LiMnRuBr6 (space group R3) | r2SCAN+U+rVV10 | net magnetization 0.44 μB/atom
BiCuF6 (space group P1) | r2SCAN meta-GGA | net magnetization 0.00 μB/atom
Fe3NiN (space group Pm-3m) | r2SCAN meta-GGA | net magnetization 1.77 μB/atom [observed: saturation moment per atom 1.43 μB (powder)]
Y4Pt3Zn (space group Imm2) | r2SCAN meta-GGA | net magnetization 0.00 μB/atom
RhPt4Ga3 (space group Pbam) | DFT (PBE) | net magnetization 0.00 μB/atom
monoclinic barium bismuthate (space group C2/m) | r2SCAN meta-GGA | net magnetization 0.00 μB/atom
Y3FeO6 (space group Amm2) | r2SCAN meta-GGA | net magnetization 0.00 μB/atom
vacancy-ordered double perovskite potassium hexabromoplatinate(IV) | DFT (PBE) | net magnetization 0.00 μB/atom